Computed values

Task: estimate the SOGGA11 result for trigonal Co₄CuIn₃ (P3m1).
Answer: E_form 0.31 eV per atom

Q: What does r²SCAN give for tetragonal NpNi₂Si₂ (I4/mmm) (remark: doubtful: the cell isn't fully relaxed)?
A: The density of states within about 0.4 eV of the Fermi energy is 1.030 states/eV per atom, the DOS spin polarization near EF is -7.98 % and the largest atomic spin magnetic moment is 3.604 μ_B.

Q: What does GGA-PBEsol give for rhombohedral TlLi₂BiCl₆ (R-3)?
A: The effective mass of electrons is 0.74 m₀.

Q: What does GGA-PBEsol give for monoclinic LaCN₂Cl (P2₁/m) (-3.6% biaxial strain in the (001) plane)?
A: The low-frequency dielectric constant is 12.2.

Q: What does r²SCAN give for Cr7Ga (I4/mmm) (remark: doubtful)?
A: The density of states within about 0.2 eV of the Fermi energy is 0.064 states/eV per atom, the DOS spin polarization near EF is -62.16 %, the Voigt–Reuss–Hill shear modulus is 118.5 GPa, the Hill Young's modulus EH is 264.2 GPa, the C11 is 274.4 GPa and the C12 is 30.28 GPa.

Task: estimate the vdW-DF2 result for tetragonal Ag₃Sn₂Sb (P4/mmm).
Answer: atomic volume 25.8 Å^3/atom

Task: estimate the r²SCAN result for triclinic Ag₂InGaSeTe₃ (P1) (P1 order with 50% unlike pairs).
Answer: atomic volume 30.9 Å^3/atom

Q: What does r²SCAN give for tetragonal Ru₂Al₃ (I4/mmm) (at 5 GPa)?
A: The atomic volume is 13.2 Å^3/atom.

Q: What does PBEsol+D3(BJ) give for tetragonal AuBSe₂ (I-42d)?
A: The calculated Eg is 0.78 eV.

Task: estimate the r²SCAN+D3(BJ) result for NaCl-type HgS.
Answer: atomic volume 20.8 Å^3/atom
In experiments on HgS (F-43m), the volume is 25.05 Å³/atom (diffraction).

Q: What does PBEsol+D3(BJ) give for monoclinic C₄O₆ (P2₁/c) (remark: doubtful: it includes the strain energy of another functional's geometry)?
A: The E_form is -0.79 eV per atom.

Task: estimate the GGA-PBEsol result for tetragonal Ti₅WRu₄ (P4/mmm) (on the lattice of V5WRu4).
Answer: C33 520.9 GPa, C44 112.4 GPa, ν_VRH 0.319, longitudinal sound velocity vl (polycrystalline) 6.823 km s⁻¹, vt (polycrystal) 3.517 km s⁻¹ and θD^el 494.4 K